First-principles data

211 MAX phase Ta2AlC, -3% biaxial strain in the (11-20) plane | PET-MAD-S 1.6 (machine-learned potential) | average volume per atom 13.7 Å³/atom
Ge3Si3C2 (space group Pmm2), at 4.5 GPa | PBEsol | average volume per atom 15.2 Å³/atom
NbO (space group Pm-3m), +1% biaxial strain in the (110) plane | HSEsol+SOC | average volume per atom 12.3 Å³/atom; vs lab value: unstrained NbO (Pm-3m): volume = 12.44 Å³/atom (diffraction)
W6GeSi2 (space group P-62m) | HSE06 | average volume per atom 14.8 Å³/atom
V4GaGe (space group P4/mmm), -2% biaxial strain in the (001) plane | HSE06 | average volume per atom 13.1 Å³/atom
BaSr3Pt2I2 (space group Pm) | PET-MAD-S 1.6 (machine-learned potential) | average volume per atom 33.5 Å³/atom
MgC2 (space group P42/mnm) | BEEF-vdW | average volume per atom 13.0 Å³/atom
Sc2AlIn (space group Fm-3m) | SevenNet-0 (machine-learned potential) | average volume per atom 21.1 Å³/atom
Au2Al2Se3S (space group Pm) | rVV10 | average volume per atom 25.4 Å³/atom
Cu2SnTe3 (space group Imm2), -1.6% biaxial strain in the (001) plane | HSE12s | average volume per atom 28.8 Å³/atom
r-BN (space group R3m), at 1.5 GPa | GFN1-xTB (tight binding) | average volume per atom 8.5 Å³/atom; vs lab value: BN (F-43m) at ambient pressure: volume = 5.91 Å³/atom (diffraction)
Tl3Ga3SeS2Te3 (space group P1), at 1 GPa | rVV10 | average volume per atom 27.9 Å³/atom